Calculated properties

iron(III) niobate (FeNbO4) in Cmmm, (010) face, 6.7 Å film / DFT (PBEsol) (remark: not the ground state) / net moment 0.82 μB/atom
KNaNb2O6 in R3 / SevenNet-0+D3(BJ) (machine-learned potential) / shear modulus (Hill average) 31.48 GPa / Young's modulus (Hill average) 82.14 GPa / highest zone-centre vibration of the computed cell 775.0 cm⁻¹ / energy of mixing from NaNbO3 and KNbO3 in the R-3 structure 11.38 meV/atom; vs experiment: K0.5Na0.5NbO3 (alloy, Amm2): Young's modulus = 102 GPa (298 K, poled ceramic, constant field); KNaNb2O6 (alloy, Amm2): shear modulus = 45.47 GPa (98% dense, resonant ultrasound spectroscopy)
ScAlN2 in I41/amd, (001) surface, 6.3 Å film / DFT (PBE) (remark: doubtful: it includes the strain energy of another functional's geometry) / surface energy 1.38 J/m2
B19 WIr (100) in Pmma, 8.9 Å film / r2SCAN meta-GGA / surface energy 2.81 J/m2
GeSi4C4Sn in Cm / DFT (PBE) / lattice constant a 5.717 Å / lattice constant b 3.302 Å / lattice constant c 14.27 Å
ordered WS1.5Se0.5 in Pm, two-dimensional (2D) nanosheet, 1 layer / PET-OMat-S (machine-learned potential) (remark: doubtful: it includes the strain energy of another functional's geometry) / energy of formation -0.76 eV/atom
FePtPdNi in Pmmm, Co_Pt, 25% Co / DFT (PBEsol) / lattice constant a 3.596 Å / lattice constant b 3.739 Å / lattice constant c 3.793 Å / mean distance from the doped site to its 12 nearest neighbours 2.579 Å / change in volume per atom -2.280 %
zirconia (ZrO2) in P4_2/nmc / rigid-ion Morse (force field) (remark: doubtful) / volume 11.0 Å³/atom; vs experiment: volume = 11.16 Å³/atom (diffraction)
In3P2Sb in P3m1, (11-20) surface, 6.5 Å film / HSE06 hybrid DFT / electron affinity 4.37 eV
ordered Si2.5Ge0.5N4 in Pm, S_N (site 1 of 8), 1 in 16 / mBJ / calculated widest gap near the Fermi level 2.894 eV / calculated gap between filled and empty levels 0.000 eV
tungsten disulfide (WS2), two-dimensional (2D) nanosheet, under +1.2% of biaxial strain in its plane / DFT-LDA / ionization energy 5.98 eV
ZrMoS4 in Pmma / PBE+D3(BJ) / density of states within about 0.4 eV of the Fermi level 0.554 states/eV per atom
InGa2As3 in Imm2, Ge_As (next to 3 Ga and 1 In), 1 in 15 / PBEsol+D3(BJ) (remark: doubtful: it includes the strain energy of another functional's geometry) / substitution energy 1.09 eV
Ti2N2ClBr in Pmm2, two-dimensional (2D) nanosheet, 3 layers / PBE+D3(BJ) (remark: doubtful) / ionization energy 5.57 eV
La2GaAl2As in Imm2, La_Ga×, 30-atom cell / DFT (PBEsol) / mean outward shift of the defect site's first shell of neighbours -0.041 Å / largest shift of a host atom 0.448 Å
ordered MoSe0.5Te1.5 in Pmn2_1, two-dimensional (2D) nanosheet, 2 layers / rev-vdW-DF2 / cleavage energy 0.38 J/m2
CoFe in P-6m2 / DFT (PBE) (remark: doubtful) / net moment 0.10 μB/atom; vs experiment: CoFe (phase not stated): saturation moment per atom = 2.4 μB (293 K)
PtAl (110) in P4/mmm, 13.7 Å film / DFT (PBE) / work function 4.82 eV
IrCoAl2 (110) in Fm-3m, 8.3 Å film / DFT (PBEsol) / work function 5.02 eV
PdNiSi2 in P2_1/m, Ga_Si (8-fold site), 12.5% Ga / DFT (PBE) / density of states within about 0.4 eV of the Fermi level 0.301 states/eV per atom
chalcopyrite magnesium silicon nitride in I-42d, Va_Si×, 32-atom cell, from the pure elements / PBE+D3(BJ) (remark: doubtful: it includes the strain energy of another functional's geometry) / defect formation energy 11.57 eV
TiNbO4 in Pmn2_1 / SevenNet-l3i5 (machine-learned potential) / energy of formation -2.71 eV/atom
antimony telluride (Sb2Te3) in R-3m, two-dimensional (2D) nanosheet, 3 layers / r2SCAN+D3(BJ) / ionization energy 4.57 eV
SiGeS2Se2, two-dimensional (2D) nanosheet / DFT (PBEsol) / lattice constant a 3.404 Å / lattice constant b 5.957 Å / height between the outermost atoms 2.842 Å
Cu in Fm-3m, (111) surface, 8.4 Å film / SevenNet-0 (machine-learned potential) / surface energy 1.30 J/m2; vs experiment: Cu (Fm-3m): mean surface energy = 1.78 J/m²
chalcopyrite CaGeN2 (110), 7.7 Å film / PBE+D3(BJ) / electron affinity 2.47 eV
Sn2GeSe6 in C2/m, two-dimensional (2D) nanosheet, 1 layer / r2SCAN meta-GGA / ionization energy 6.14 eV
ZnCdAl4O8 in F-43m / r2SCAN meta-GGA / hole mass (harmonic mean over directions) 0.940 m_e
PbGe2 in P-6m2 / DFT (PBE) / lattice constant a 4.362 Å / lattice constant c 21.84 Å / density 6.505 g/cm³ / mean distance to the nearest neighbour 2.600 Å / mean distance from Ge to its 4 nearest neighbours 2.653 Å
In3Ga2AlP6 in Pm / PET-OMat-S (machine-learned potential) / bulk modulus 69 GPa
CoPd2Ni2 in I4mm / DFT (PBEsol) / lattice constant a 2.622 Å / lattice constant c 17.76 Å / density 10.58 g/cm³ / mean distance to the nearest neighbour 2.523 Å / shortest distance between two atoms 2.408 Å
rock-salt lead selenide (110), 10.8 Å film / r2SCAN meta-GGA (remark: doubtful: it includes the strain energy of another functional's geometry) / surface energy 0.50 J/m2